Simulation summary

- rhombohedral InSCl (R3m): DFT-LDA theoretical minimum direct band gap 1.663 eV
- monoclinic Cu2Ga2STe3 (C2): DSH+SOC theoretical minimum direct band gap 1.614 eV
- monoclinic MgGaInSe2Te2 (C2): HISS theoretical minimum direct band gap 2.264 eV
- chalcopyrite ZnSnAs2, [001] axis strained uniaxially by -1.6%: HSE06 hybrid DFT theoretical minimum direct band gap 0.626 eV, E_strained − E_unstrained 1.271 meV per atom, applied uniaxial stress (σ > 0 for tension) -0.998 GPa; vs observed: unstrained ZnSnAs2 (I-42d): band gap = 0.7 eV (polycrystal, thermal gap from Arrhenius slope of high-temperature conductivity)
- monoclinic Be2Zn3CdSe2Te4 (C2), [100] axis strained uniaxially by -2%: optB88-vdW+U theoretical minimum direct band gap 1.266 eV
- NaLuO2 (P63/mmc): DSH theoretical minimum direct band gap 7.095 eV
- monoclinic ZrTiBr8 (P2), at the lattice parameters of HfZrBr8: r²SCAN-L theoretical minimum direct band gap 2.071 eV
- rhombohedral CsInO2 (R3m): GGA-PBEsol theoretical minimum direct band gap 2.179 eV
- monoclinic Sr2AgCuSe4 (C2/m): HSE06 hybrid DFT theoretical minimum direct band gap 1.059 eV
- orthorhombic Al2S3 (Imm2): GLLB-SC theoretical minimum direct band gap 4.060 eV; vs observed: Al2S3 (α, P61): band gap = 4.1 eV (300 K)
- trigonal Cs2LiIrBr6 (P-3m1): DD-PBE0 theoretical minimum direct band gap 4.337 eV
- trigonal HfPt2O6 (P-31m): GGA-PBEsol theoretical minimum direct band gap 1.655 eV
- β-GaS (P63/mmc), [11-20] axis strained uniaxially by +2%: DD-PBE0 theoretical minimum direct band gap 2.649 eV; vs observed: unstrained GaS (hexagonal, P63/mmc): smallest direct gap = 3.05 eV
- orthorhombic IF3 (Cmc21), pressure: 4 GPa: DFT-LDA theoretical minimum direct band gap 1.093 eV
- rhombohedral HAlO2 (R3m): AM05 theoretical minimum direct band gap 6.107 eV
- Cs2Te5 (C2/m): DD-RSH-CAM theoretical minimum direct band gap 1.390 eV
- α-Al4SiC4, [1-100] axis strained uniaxially by +1%: HSE06 hybrid DFT theoretical minimum direct band gap 2.616 eV, E_strained − E_unstrained 1.168 meV per atom, applied uniaxial stress (σ > 0 for tension) 3.348 GPa; vs observed: unstrained Al4SiC4 (hexagonal wurtzite-type Al4SiC4, P63mc): smallest direct gap = 3.2 eV (phase modulated spectroscopic ellipsometry)
- orthorhombic GeSi4C5 (Imm2): HSE06 hybrid DFT theoretical minimum direct band gap 2.203 eV
- tetragonal YIn4P5 (I-4m2): r²SCAN+D3(BJ)-ATM theoretical minimum direct band gap 1.261 eV
- MgCdZn2S4 (Amm2): SCAN+rVV10 theoretical minimum direct band gap 2.363 eV
- rhombohedral Hf2Pt2GeSn (R3m): DFT-LDA theoretical minimum direct band gap 1.211 eV
- hexagonal AgCuGa2O4 (P-6m2), pressure: 1.5 GPa: RS-DDH theoretical minimum direct band gap 3.309 eV
- Sr2AlO3H (I4mm), +1.5% biaxial strain in the (110) plane: r2SCAN meta-GGA theoretical minimum direct band gap 4.796 eV
- rhombohedral WS2, sheared by +4.5% between the [1-100] and [11-20] axes: DD-r²SCANH theoretical minimum direct band gap 2.338 eV; vs observed: unstrained WS2 (3R, R3m): smallest direct gap = 2.06 eV (77 K, A exciton transition energy, exciton binding not added)